Calculated properties

## 1T-stannic selenide in P3̄m1, No. 164
DFT (r2SCAN) results
lattice constant c: 6.513 Å
experiment: a = 3.811, c = 6.141 Å (diffraction)